Simulation summary

r2SCAN gives Ca2Pd2O5 (Pbam, No. 55) a theoretical least direct gap of 0.54 eV.
r2SCAN+U+rVV10 predicts that Ga2TiO4Se (Pbcm, No. 57) has a density of 5.12 g/cm³, an energy above competing phases of 97 meV/atom and a states at Fermi level of 0.03 per eV per atom.
r2SCAN+U predicts that HoCr2O5 (P2_1/c, No. 14) has an energy above competing phases of 18 meV/atom.
r2SCAN predicts that cesium dichloroiodide (CsICl2) (R-3m, No. 166) has a bulk modulus of 12 GPa.
r2SCAN+rVV10 gives yttrium monocarbide (YC) (Pna2_1, No. 33) a formation energy of -0.43 eV per atom.
r2SCAN+U predicts that Mg2Ni2AlRuO8 (Cmm2, No. 35) has a largest atomic moment of 1.68 μB, a magnetisation of 0.00 T and a lead of parallel spins over the best other order of -40 meV per magnetic atom.
r2SCAN gives Sc2Mn3Co(112) surface (Cmcm, No. 63) a surface energy of 1.79 J/m².
r2SCAN gives Ti2RhCu2Ge2Si2 (P4/mmm, No. 123) a volume of 14.3 Å³ per atom.
r2SCAN predicts that ZnInGeN3 (P2_1, No. 4) has a formation energy of -0.22 eV per atom.
r2SCAN0 predicts that Ca8La2SmO9 (Cmmm, No. 65) (remark: 4f moments left out) has a net magnetic moment of 0.09 μB per atom.
r2SCAN+rVV10 predicts that YSbSe4 (C2/m, No. 12) has a net magnetic moment of 0.00 μB per atom.
r2SCAN+rVV10 predicts that YSnVS5 (P21/m) has a formation energy of -1.23 eV per atom.
HSE06 predicts that Zr3GeO8 (I-42m, No. 121) has a volume of 10.9 Å³ per atom. Measurements on it find a volume of 10.91 Å³/atom (diffraction).
r2SCAN gives ScFe (Pmc2_1, No. 26) (remark: the magnetic order is undecided) a net magnetic moment of 0.81 μB per atom.
r2SCAN+U+rVV10 predicts that NiCoSnO5 (P-1, No. 2) has a density of 6.62 g/cm³ and an energy above competing phases of 94 meV/atom.
r2SCAN+rVV10 predicts that CuFe2GeC2O4F12 (P-1, No. 2) has a net moment per magnetic atom with spins free to turn of 0.33 μB.